Simulation summary

crystal, space group, case, experiment, method, remark, result
Cs2TiBr5I, I4mm, "+1% biaxial strain in the (110) plane, other dimensions held", -, r²SCAN, -, lowest optical phonon at the zone centre (negative if imaginary) 27.34 cm⁻¹; mean electronic relative permittivity 3.644; long-wavelength refractive index (mean over directions) 1.909
tetragonal CuO, "P42/mmc, no. 131", -2.4% [001] uniaxial strain, -, LDA, -, calculated band gap 0.00 eV
tetragonal BeAg2GeSe4, "I-42m, no. 121", -, -, r2SCAN+rVV10, -, formation energy -0.34 eV per atom
monoclinic ordered In0.5Al0.25Ga0.25P0.75As0.25, "Cm, no. 8", "biaxial ε_∥ = +0.5%, (010) plane", -, PBEsol, doubtful, mean electronic relative permittivity 11.00; long-wavelength refractive index (mean over directions) 3.317
triclinic ordered BaSe1.5S0.5, "P1, no. 1", -, -, optB88-vdW, doubtful, electron effective mass 0.16 electron masses
tetragonal AgZnAsS4, "I-4, no. 82", -, -, r²SCAN, -, lowest optical phonon at the zone centre (negative if imaginary) 54.73 cm⁻¹; mean electronic relative permittivity 6.685; long-wavelength refractive index (mean over directions) 2.586; birefringence (extraordinary less ordinary index) -0.036
tetragonal ordered Li0.5Na0.5AlS2, "I-4, no. 82", -, -, PBEsol, doubtful: two programs disagree under PBEsol, hole mass (harmonic mean over directions) 1.825 m_e
monoclinic ordered Rb0.5K0.5BiF4, "C2/m, no. 12", -, -, BEEF-vdW, -, calculated smallest direct gap 4.772 eV
Li7O2Cl3, I4/mmm, -, -, LDA, doubtful: it includes the strain energy of another functional's geometry, formation energy -2.06 eV per atom
ZrTa3Al2, Fmm2, -, -, PET-OMat-S (machine-learned potential), -, volume 18.2 Å³ per atom
trigonal Nb2Fe, "P-3m1, no. 164", -, -, r²SCAN, "doubtful: a missing or small moment may come from starting with too little spin, or none", volume 15.3 Å³ per atom
tetragonal Mg3Hf2Ru, "P4/mmm, no. 123", -, -, PBEsol, -, bulk modulus 71 GPa
NiPt3Al8, Pm-3m, -, -, optB88-vdW, -, volume 17.3 Å³ per atom
chalcopyrite MgSiP2, -, P = 0.5 GPa, "MgSiP2 (chalcopyrite, I-42d) at ambient pressure: band gap = 2.34 eV (UV-vis-NIR transmittance)", HSE06, -, calculated band gap 1.99 eV
RhAsSe, P213, -, -, r²SCAN, -, lowest optical phonon at the zone centre (negative if imaginary) 128.6 cm⁻¹; mean lattice thermal conductivity at 300 K 25.98 W/(m K); mean lattice thermal conductivity at 300 K with a single isotope of each element 27.82 W/(m K)
cubic ZrRhCo4, "F-43m, no. 216", -, -, MACE-MPA-0 (machine-learned potential), without LO-TO splitting, highest zone-center phonon 252 cm⁻¹